crystal & symmetry & system & theory & remark & result & experiment \\
\hline
SrMgAgSi2 & I-4m2 & - & DFT (PBEsol) & - & intrinsic resistivity at 300 K 10.4 micro-ohm cm & - \\
Mo3Sb & #223 & - & PET-OMat-S (machine-learned potential) & without LO-TO splitting & ω_max(Γ) 232 1/cm & - \\
YCu2Si2 & #139 & - & HISS & - & atomic volume 15.6 Å³/atom & - \\
CaSnO3 & Cmcm & +2% uniaxial strain along [100] & QSGW & - & theoretical energy band gap 5.43 eV & unstrained CaSnO3 (Pnma): optical gap 4.44 eV (at an unstated temperature) \\